Benchmark for antiperovskite Mn3GaC (Pm-3m)

Net moment: measured: 0.852 μB (saturation moment per atom, cubic perovskite, ferromagnetic cubic phase); 0.6622 μB (saturation moment per atom, powder, in a saturating field, 4.2 K, high-field magnetisation) | calculated: WC 0.764 μB/atom; AM05 0.831 μB/atom; PBEsol 0.779 μB/atom; r2SCAN+rVV10 1.925 μB/atom; LDA 0.724 μB/atom; PW91 0.771 μB/atom; r2SCAN 1.598 μB/atom; PBE 0.815 μB/atom
Lattice constant a: measured: 3.898 Å (cubic perovskite, X-ray diffraction); 3.895 Å (antiperovskite); 3.891 Å (polycrystal, X-ray diffraction); 3.896 Å (cubic antiperovskite, powder, 291 K, crystallographic study) | calculated: PBE 3.806 Å; PBEsol 3.762 Å
Volume: measured: 11.83 Å³/atom (diffraction) | calculated: WC 10.78 Å³/atom; MACE-MPA-0 (machine-learned potential) 11.55 Å³/atom; SevenNet-l3i5 (machine-learned potential) 11.2 Å³/atom; PET-OMat-S (machine-learned potential) 11 Å³/atom; PBE 11.05 Å³/atom; PBEsol 10.65 Å³/atom; optB86b-vdW 10.85 Å³/atom; LDA 10.36 Å³/atom